SnBaCs2Te4 (I-42m) was studied in r2SCAN+rVV10, where its formation energy per atom equals -1.16 eV per atom.
K2Ca(CO3)2 (P-3m1) was studied in r2SCAN meta-GGA, where its volume equals 14.8 Å³ per atom. Experiment gives K2Ca(CO3)2 (R-3m) a volume of 13.80 Å³/atom (diffraction).